Computed values

[PBEsol] 2H-AlP, point defect S_P, x_S = 5.56%: calculated widest band gap in the vicinity of the Fermi level = 1.854 eV, calculated ε(lowest unoccupied) − ε(highest occupied) = 0.000 eV [measured: undoped AlP (zincblende, F-43m): band gap 2.41 eV (300 K, indirect)]
[PBEsol] PbZr3O4F6 in Fm-3m, neutral Zr vacancy, 28-atom cell: calculated widest band gap in the vicinity of the Fermi level = 2.692 eV, calculated ε(lowest unoccupied) − ε(highest occupied) = 0.000 eV
[rev-vdW-DF2] Cd₁₀SSe₉ in P1, #1, point defect V_Se⁰ (site 6 of 9), 40 atoms per supercell: calculated widest band gap in the vicinity of the Fermi level = 0.951 eV, calculated ε(lowest unoccupied) − ε(highest occupied) = 0.951 eV
[PBEsol] AuCu₃OS in R3m, #160, point defect P_S, sublattice concentration 1/4: calculated widest band gap in the vicinity of the Fermi level = 0.580 eV, calculated ε(lowest unoccupied) − ε(highest occupied) = 0.000 eV
[r2SCAN+rVV10] Li₂S in Immm, #71, point defect Sᵢ⁰, +3.6% biaxial strain in the (110) plane, 24-atom supercell: calculated widest band gap in the vicinity of the Fermi level = 2.525 eV, calculated ε(lowest unoccupied) − ε(highest occupied) = 2.525 eV
[PBE] SnGeO₄ in Pnc2, #30: calculated widest band gap in the vicinity of the Fermi level = 1.169 eV, calculated ε(lowest unoccupied) − ε(highest occupied) = 1.169 eV
[PBE] HfZrO₄ in P2₁/m, #11, point defect Hfᵢ⁰, 24 atoms per supercell: calculated widest band gap in the vicinity of the Fermi level = 2.179 eV, calculated ε(lowest unoccupied) − ε(highest occupied) = 1.043 eV
[PBE0] SiGeO4 in Cmmm, Ag substituting for Ge, under -2.25% of biaxial strain in the (001) plane ({001} on the underlying tetragonal axes), 1 in 4 (remark: doubtful: a missing or small moment may come from starting with too little spin, or none): calculated widest band gap in the vicinity of the Fermi level = 2.561 eV, calculated ε(lowest unoccupied) − ε(highest occupied) = 0.000 eV, total spin magnetic moment of the cell = 0.000 Bohr magnetons, largest local spin magnetic moment μ_spin = 0.000 Bohr magnetons
[PBE0@PBE] GaAl₂BP₄ in Pm, #6: calculated widest band gap in the vicinity of the Fermi level = 2.280 eV, calculated ε(lowest unoccupied) − ε(highest occupied) = 2.280 eV
[PBE0] MgZn₃O₄ in P3m1, #156, point defect V_Mg⁰, 32 atoms per supercell (remark: doubtful: the moment doesn't fit the electron count, so bands are partly filled on this k-mesh): calculated widest band gap in the vicinity of the Fermi level = 1.996 eV, calculated ε(lowest unoccupied) − ε(highest occupied) = 0.000 eV, total spin magnetic moment of the cell = 1 Bohr magnetons, largest local spin magnetic moment μ_spin = 0.361 Bohr magnetons [measured: MgZn3O4 (alloy, P63mc): band gap 3.83 eV (film, optical absorption)]
[PBEsol] Li₂CoCl₄ in Cmmm, #65 (remark: doubtful: the run may have ended in a false, metastable or unconverged electronic or spin state): calculated widest band gap in the vicinity of the Fermi level = 0.618 eV, calculated ε(lowest unoccupied) − ε(highest occupied) = 0.054 eV
[r2SCAN] CdAl2Te4 in I41/amd, Ag substituting for Cd, 1 in 4: calculated widest band gap in the vicinity of the Fermi level = 0.950 eV, calculated ε(lowest unoccupied) − ε(highest occupied) = 0.000 eV